Simulation summary

At the MACE-MPA-0 (machine-learned potential) level, AlCuNi (Cm, #8) shows a volume of 12.3 Å3/atom.
According to PET-OMAD-S (machine-learned potential), EuGe2-type strontium digermanide has a volume of 24.7 Å3/atom. When it is measured, the volume is 25.11 Å³/atom (diffraction).
According to PET-OMat-S (machine-learned potential), AgMgGa2Ge2 (P3m1) has a volume of 19.7 Å3/atom.
At the GFN1-xTB (tight binding) level, SiGe (P6$_{3}$/mmc, #194) shows a volume of 18.6 Å3/atom.